Benchmark for Th2Se5 (Pbcn)

### Volume
| source | value | notes |
|---|---|---|
| PBE0 | 24.42 Å³/atom | calculated |
| BEEF-vdW | 25.16 Å³/atom | calculated |
| r2SCAN0 | 24.51 Å³/atom | calculated |
| revTPSS | 24.24 Å³/atom | calculated |
| SCAN | 24.4 Å³/atom | calculated |
| r2SCAN | 24.72 Å³/atom | calculated |
| PBEsol | 23.69 Å³/atom | calculated |
| revPBE | 25.16 Å³/atom | calculated |
| LAK | 25.81 Å³/atom | calculated |
| MS2 | 24.02 Å³/atom | calculated |
| HSEsol | 23.74 Å³/atom | calculated |
| HSE06 | 24.39 Å³/atom | calculated |
| r2SCANh | 24.63 Å³/atom | calculated |
| PBE | 24.74 Å³/atom | calculated |
| lab | 24.07 Å³/atom | diffraction |